monoclinic Fe2PtPdNi2 in P2/m, no. 10 / GGA-PBE / distance from platinum to the closest atom in its first coordination shell 2.665 Å / distance from Pt to its farthest first-shell neighbor 2.673 Å
hexagonal Ag2In in P6_3/mmc, no. 194 / GGA-PBE / E_f -0.01 eV atom⁻¹
LaV4Ag3O12 in C2/m / PBE+U / E_f -2.08 eV atom⁻¹
orthorhombic GeSc2SeTe3 in Imm2, no. 44, (001) in-plane biaxial strain of -1.2% / GGA-PBE / average volume per atom 27.6 Å^3/atom
ringwoodite (Mg2SiO4) / GGA-PBEsol / E_f -2.88 eV atom⁻¹ [observed: formation enthalpy -2127 kJ/mol, or -3.1492 eV/atom (ringwoodite, 298 K)]
AlAs, under 4 GPa / PBE+D3(BJ) / computed Eg (direct) 2.387 eV [observed: AlAs (F-43m) at ambient pressure: smallest direct gap 3.02 eV (at room temperature)]
LiYPCl in R3m, +2.25% biaxial strain in the (0001) plane, other dimensions held / r2SCAN+rVV10 (remark: doubtful: a control may not isolate what it is meant to, or may not be quite as described) / computed Eg (direct) 2.783 eV
monoclinic ordered Sn0.25Ge0.75S in C2/m, no. 12, (001) in-plane biaxial strain of -3% / PET-OMat-S (machine-learned potential) / average volume per atom 20.7 Å^3/atom
tetragonal BaTiO3 / BLYP (remark: doubtful: it relaxed to a cell whose proportions differ from the given one's by over 8%) / average volume per atom 14.5 Å^3/atom [observed: volume 12.86 Å³/atom (diffraction)]
tetragonal HgBi3 in I4/mmm, no. 139 / GGA-PBE / average electron speed at the Fermi level 9.553 10⁵ m/s
rhombohedral GeSb2Se4 in R3m, no. 160 / r2SCAN meta-GGA (remark: doubtful: it includes the strain energy of another functional's geometry) / E_f -0.20 eV atom⁻¹
Si-III / SCC-DFTB (tight binding) / polycrystalline shear wave velocity 4.851 km s⁻¹ / elastic-constant Debye temperature TD 606.3 K [observed: Debye temperature 517 K (polycrystal, calorimetric, low-temperature heat capacity); Si (Fd-3m): transverse speed of sound 5.4 km/s]
hexagonal Ba2Hf2P3I3 in P-6m2, no. 187 / DFT-LDA / DOS within ~0.2 eV of EF 0.244 states/eV per atom
WSe2, two-dimensional crystal / SCAN / electron affinity (EA) 3.62 eV
rhombohedral Mn2Ni4ZnSi in R-3m, no. 166 / optB88-vdW / net spin moment 0.97 μB/atom
cristobalite SiO2 in P4_12_12, no. 92 / MACE-MPA-0 (machine-learned potential) / average volume per atom 15.5 Å^3/atom [observed: volume 14.27 Å³/atom (296 K, diffraction)]